Calculated properties

- MgCoCu2 (#111): PBE cell volume per atom 13 Å³/atom
- ordered Mg0.5Cd0.5Cl2 (#10): PET-OMat-S+D3(BJ) (machine-learned potential) cell volume per atom 24 Å³/atom
- Hf2VN3 (#164): WC (remark: doubtful) DOS near EF (about ±0.2 eV) 0.490 states/eV per atom
- In2NBr (#160), under 1 GPa pressure: PBEsol length of lattice vector a 3.575 Å, length of lattice vector c 24.66 Å, mass per unit volume 5.907 g/cm³, mean nearest-neighbor separation 2.514 Å, shortest bond length from Br to its first coordination sphere 2.926 Å, largest Br–ligand distance in the first coordination shell 2.937 Å
- Ga4Cl7 (R-3m): HSE06@PBE calculated band gap 4.0 eV
- SrAl2ZrO6 (P4/mmm): LAK conduction-band effective mass 0.67 mₑ
- TaWAl2N4 (#156): revPBE calculated band gap 0.0 eV
- NiAs-type molybdenum mononitride: optB88-vdW cell volume per atom 10 Å³/atom [measured: MoN (P63mc): volume = 10.01 Å³/atom (diffraction)]